{"compound": "VW3S7Se", "space_group": "No. 156", "system": "under biaxial strain of -2.4% in the (0001) plane", "method": "PBE+D3(BJ)", "density of states within about 0.4 eV of the Fermi level [states/eV per atom]": 0.211, "spin polarisation near the Fermi level [%]": -12.22, "largest spin moment on one atom [μB]": 0.472, "energy relative to the unstrained cell [meV/atom]": 18.68, "mean in-plane stress, positive in tension [GPa]": -7.242}
{"compound": "Ta2NbC3", "space_group": "P3", "method": "DFT-PBEsol", "density of states within about 0.4 eV of the Fermi level [states/eV per atom]": 0.523}
{"compound": "MoSi2C3", "space_group": "P3m1", "system": "+1.5% biaxial strain in the (0001) plane", "method": "rVV10", "density of states within about 0.4 eV of the Fermi level [states/eV per atom]": 0.363, "energy relative to the unstrained cell [meV/atom]": 6.825, "mean in-plane stress, positive in tension [GPa]": 6.461}
{"compound": "Si6C", "space_group": "R3m", "system": "-0.75% uniaxial strain along [11-20]", "method": "GFN1-xTB (tight binding)", "density of states within about 0.4 eV of the Fermi level [states/eV per atom]": 0.084, "energy relative to the unstrained cell [meV/atom]": -0.166, "uniaxial stress, positive in tension [GPa]": 0.186}
{"compound": "CrPdO2", "space_group": "No. 12", "system": "under biaxial strain of +2% in the (001) plane", "method": "DFT-PBEsol", "density of states within about 0.4 eV of the Fermi level [states/eV per atom]": 0.314, "largest spin moment on one atom [μB]": 2.591, "energy relative to the unstrained cell [meV/atom]": 6.267, "mean in-plane stress, positive in tension [GPa]": 4.843, "lab value": "unstrained CrPdO2 (delafossite, R-3m): ordered moment 2.2 μB (single crystal, for Cr, 2 K, single-crystal neutron diffraction)"}
{"compound": "ordered SnS0.25Se1.25Te0.5", "space_group": "No. 156", "system": "under biaxial strain of +3% in the (0001) plane", "method": "PBE+D3", "density of states within about 0.4 eV of the Fermi level [states/eV per atom]": 0.329, "mean in-plane stress, positive in tension [GPa]": 1.677}
{"compound": "triiron phosphide", "space_group": "No. 82", "system": "-1% uniaxial strain parallel to [001]", "method": "DFT-PBEsol", "density of states within about 0.4 eV of the Fermi level [states/eV per atom]": 0.954, "spin polarisation near the Fermi level [%]": -19.83, "largest spin moment on one atom [μB]": 2.045, "energy relative to the unstrained cell [meV/atom]": 0.809, "uniaxial stress, positive in tension [GPa]": -2.615, "lab value": "unstrained Fe3P (Fe3P type, I-4): ordered moment 2.12 μB (for Fe, Fe(I) site, neutron diffraction)"}
{"compound": "ordered HfTa0.5Nb0.5C2", "space_group": "No. 10", "method": "DFT-PBEsol", "density of states within about 0.4 eV of the Fermi level [states/eV per atom]": 0.288}